Simulation summary

## SiO2 [P6322]
PBEsol0 results
atomic volume: 15.8 Å^3/atom
measured: SiO2 (P3221): volume 12.55 Å³/atom (diffraction)

## RuTa7 [Im-3m]
PET-OMat-S (machine-learned potential) results
atomic volume: 17.6 Å^3/atom

## CuAgTa [P4/nmm]
GGA-PBEsol results
atomic volume: 15.3 Å^3/atom

## C4H5N3O5 [P-1], -2.4% biaxial strain in the (001) plane
r2SCAN+D4 results
atomic volume: 9.2 Å^3/atom
measured: unstrained C4H5N3O5 (P-1): volume 9.84 Å³/atom (170 K, diffraction)

## NaLiZnTe2 [I-4m2]
GGA-PBEsol results
atomic volume: 25.8 Å^3/atom

## Ga2Al4As5P [P3m1]
SevenNet-l3i5 (machine-learned potential) results
atomic volume: 23.1 Å^3/atom

## Cu3SrGe4O12 [Im-3], biaxially strained by +1% in the (001) plane
HSE results
atomic volume: 9.7 Å^3/atom

## AsSb3S3Te3 [Pm]
rev-vdW-DF2 results
atomic volume: 28.0 Å^3/atom

## TaZrHfSe6 [P3m1]
rev-vdW-DF2 results
atomic volume: 23.8 Å^3/atom

## In3Ru7 [C2/m]
HSE results
atomic volume: 15.2 Å^3/atom

## CuYGeS3 [P21/m]
PET-MAD-S 1.6 (machine-learned potential) results
atomic volume: 21.1 Å^3/atom

## Sn5AuIr4 [P4/mmm]
MACE-MPA-0 (machine-learned potential) results
atomic volume: 18.9 Å^3/atom

## AlPt3 [Pm-3m], biaxially strained by +1.6% in the (110) plane
SevenNet-0 (machine-learned potential) results
atomic volume: 15.3 Å^3/atom

## Ba3GeO [Pm-3m]
HSE results
atomic volume: 31.0 Å^3/atom

## Hg3Mg3Se4Te2 [P3m1], under 2 GPa pressure
WC results
atomic volume: 28.8 Å^3/atom

## gamma-AlTi, uniaxially strained by +2.25% along [110]
LDA results
atomic volume: 15.4 Å^3/atom

## PbInSb [P63mc], biaxially strained by +1.5% in the (0001) plane
PET-OMAD-S (machine-learned potential) results
atomic volume: 30.9 Å^3/atom

## NbAlLu2O7 [Cm], biaxially strained by +1.6% in the (001) plane
vdW-DF-cx results
atomic volume: 14.4 Å^3/atom

## PdFeB2 [Imma], opposite spins on successive (010) layers
GGA-PBEsol results
atomic volume: 8.9 Å^3/atom

## V2NiMnO7 [C2], uniaxially strained by -4.5% along [001]
MACE-MPA-0 (machine-learned potential) results
remark: not the ground state
atomic volume: 12.7 Å^3/atom

## ordered Hg0.5Cd0.5Se0.5Te0.5 [P3m1], uniaxially strained by +2.4% along [1-100]
PET-MAD-S 1.6 (machine-learned potential) results
atomic volume: 32.6 Å^3/atom

## Ag4LuYO8 [I-4]
r²SCAN results
atomic volume: 12.4 Å^3/atom

## Rb3SiTe3 [C2/m]
SevenNet-0 (machine-learned potential) results
atomic volume: 43.1 Å^3/atom

## In7Pb5 [Pmm2]
r²SCAN results
atomic volume: 28.6 Å^3/atom